Computed values

LaCuSi (P-6m2, hexagonal) by r²SCAN+rVV10 → calculated band-gap energy 0.00 eV
ordered Mg0.5Zn0.5As2 (F222, orthorhombic) by DFT-HSE06 → calculated band-gap energy 1.73 eV
BaAl2O4 (I-4) by DFT-r2SCAN → calculated band-gap energy 4.85 eV; vs lab value: BaAl2O4 (P63): optical gap = 6.5 eV (roughly, at 10 K, by ultraviolet excitation spectroscopy, on a powder)
B1 CsH by DD-r²SCANH with spin-orbit coupling → calculated band-gap energy 4.62 eV; vs lab value: band gap = 4.4 eV (at zero pressure)
LiBiO2 (Ibam) by DD-r²SCANH with spin-orbit coupling → calculated band-gap energy 3.76 eV
KGeIF2 (P21/m, monoclinic) by DFT-HSE06 → calculated band-gap energy 3.95 eV
Na2Dy3O(BO3)3 (Cm, monoclinic) by DFT-HSE06 (remark: 4f levels left out) → calculated band-gap energy 5.21 eV
SrYCuSe3 (Cmcm) by DFT-r2SCAN → calculated band-gap energy 1.36 eV
TlF (Fm-3m, cubic) by DFT-HSE06 → calculated band-gap energy 3.02 eV
CsH2F3 (C2, monoclinic) by DD-r²SCANH with spin-orbit coupling → calculated band-gap energy 13.09 eV
Mg2Ir3As (P63/mmc, hexagonal) by DFT-PBEsol → calculated band-gap energy 0.00 eV
BaSr4CaO6 (C2/m) by DFT-HSE06 → calculated band-gap energy 4.43 eV
Ca3CTe (Pm-3m) by DFT-HSE06 → calculated band-gap energy 0.07 eV
RbSbCl2F4 (C2/m, monoclinic) by DFT-HSE06 → calculated band-gap energy 5.11 eV
LuGeTaO6 (P312) by DFT-HSE06 → calculated band-gap energy 5.07 eV
RbTaO2(OH)2 (Ama2, orthorhombic) by GW (G0W0@r²SCAN) → calculated band-gap energy 5.34 eV
Ba2HfPoO6 (Fm-3m, cubic) by DFT-HSE06 → calculated band-gap energy 4.06 eV
ZnSe6 (C2, monoclinic) by r²SCAN+rVV10 → calculated band-gap energy 0.78 eV
YAl3C3 (R3m, rhombohedral) by r²SCAN+rVV10 → calculated band-gap energy 0.86 eV
BaTe3 (P-421m, tetragonal) by DFT-HSE06 → calculated band-gap energy 1.50 eV
YOBr (P4/nmm, tetragonal) by r²SCAN+D4 → calculated band-gap energy 5.01 eV
Zr5Si3N (P63/mcm, hexagonal) by DFT-r2SCAN → calculated band-gap energy 0.00 eV
Al2UO6 (P-31m, trigonal) by DD-r²SCANH with spin-orbit coupling → calculated band-gap energy 3.44 eV
half-Heusler HfRuSb by r²SCAN+rVV10 → calculated band-gap energy 0.00 eV
BaZrGe3O9 (P-6c2) by DFT-r2SCAN → calculated band-gap energy 4.45 eV
zircon LuVO4 by DFT-HSE06 → calculated band-gap energy 4.48 eV; vs lab value: band gap = 3.8 eV (single crystal)
Ca5Sb3H (P63/mcm, hexagonal), without spin polarization by DFT-HSE06 → calculated band-gap energy 0.49 eV
ordered Rb0.5K0.5GeCl3 (P21/c, monoclinic) by DFT-HSE06 → calculated band-gap energy 4.39 eV
Lu2NiZn (Fm-3m, cubic) by DFT-r2SCAN → calculated band-gap energy 0.00 eV
monoclinic Y2WO6 by DFT-HSE06 → calculated band-gap energy 4.86 eV
DyH2 (Fm-3m, cubic) by DFT-r2SCAN (remark: 4f levels left out) → calculated band-gap energy 0.00 eV
PbGe3Se4 (R3m) by DFT-HSE06 → calculated band-gap energy 0.62 eV